Calculated properties

Crystal  Space group  System  Functional  Remark  Result  experimental value
NiSe  #131  uniaxially strained by +3% along [001]  r²SCAN  -  mean carrier speed at the Fermi energy 1.642 10⁵ m/s; strain energy 5.797 meV atom⁻¹; uniaxial stress σ (positive in tension) 3.763 GPa  -
NiBNP  #187  -  rev-vdW-DF2  doubtful  mean carrier speed at the Fermi energy 2.852 10⁵ m/s  -
InAu$_3$  #225  -  WC  doubtful  mean carrier speed at the Fermi energy 13.33 10⁵ m/s  -
Ag$_2$AuSn  #156  -  WC  -  mean carrier speed at the Fermi energy 10.29 10⁵ m/s  -
ZnSnS$_2$  #99  -  LDA (VWN)  -  mean carrier speed at the Fermi energy 4.332 10⁵ m/s  -
ZrIn$_3$  #221  -  GGA-PBEsol  doubtful  mean carrier speed at the Fermi energy 6.049 10⁵ m/s  -
NaPb  P4/mmm  -  GGA-PBEsol  doubtful  mean carrier speed at the Fermi energy 10.67 10⁵ m/s  -
TaNbC  #156  +1.5% (11$\bar{2}$0) biaxial strain  GGA-PBE  doubtful  mean carrier speed at the Fermi energy 2.795 10⁵ m/s  -
CPb$_3$  #115  -  DFT-LDA  doubtful  mean carrier speed at the Fermi energy 5.620 10⁵ m/s  -
NiAg  #65  -  GGA-PBE  -  mean carrier speed at the Fermi energy 3.236 10⁵ m/s; maximum atom-resolved spin moment 0.290 μB  -
Sn  Fm-3m  -  PBEsol+SOC  doubtful  mean carrier speed at the Fermi energy 14.56 10⁵ m/s  -
AsSb  P4/mmm  -  GGA-PBEsol  doubtful  mean carrier speed at the Fermi energy 14.34 10⁵ m/s  -
HfN  #194  uniaxially strained by +3.6% along [0001]  revPBE  doubtful  mean carrier speed at the Fermi energy 4.952 10⁵ m/s  -
dhcp Al  -  -  r2SCAN+rVV10  doubtful  mean carrier speed at the Fermi energy 13.53 10⁵ m/s  -
4H-Au  P63/mmc  -1.5% uniaxial strain along [0001]  RPBE  -  mean carrier speed at the Fermi energy 13.38 10⁵ m/s  -
HfTaN$_2$  #187  -  GGA-PBE  doubtful  mean carrier speed at the Fermi energy 4.808 10⁵ m/s  -
HfZrCSe  #160  +1.2% (0001) biaxial strain  GGA-PBEsol  doubtful  mean carrier speed at the Fermi energy 5.253 10⁵ m/s  -
TaCo  Pm-3m  -  GGA-PBEsol  not the ground state  mean carrier speed at the Fermi energy 2.564 10⁵ m/s; DOS spin polarization near E$_F$ -3.13 %; second-order elastic constant C$_{44}$ 69.07 GPa; maximum atom-resolved spin moment 1.296 μB  -
fcc erbium dihydride  -  -  r²SCAN  -  mean carrier speed at the Fermi energy 0.552 10⁵ m/s; DOS spin polarization near E$_F$ -89.61 %; maximum atom-resolved spin moment 2.623 μB  ordered moment 2.75 μB (powder, for Er, 166Er Mössbauer hyperfine field)
ordered Si$_{0.5}$Ge$_{0.5}$  #194  -  GGA-PBE  -  mean carrier speed at the Fermi energy 11.68 10⁵ m/s; relative energy E$_{rel}$ (reference: R3m structure) 328.8 meV atom⁻¹  -
PtCu$_3$  #221  using the PtNi$_3$ cell parameters  r²SCAN  doubtful  mean carrier speed at the Fermi energy 6.558 10⁵ m/s  -
AuYTe$_2$  #160  -  PW91  -  mean carrier speed at the Fermi energy 2.010 10⁵ m/s  -
Ag  -  -  r²SCAN  -  mean carrier speed at the Fermi energy 14.63 10⁵ m/s  -
YGa$_3$  #221  -  GGA-PBEsol  doubtful  mean carrier speed at the Fermi energy 7.625 10⁵ m/s  -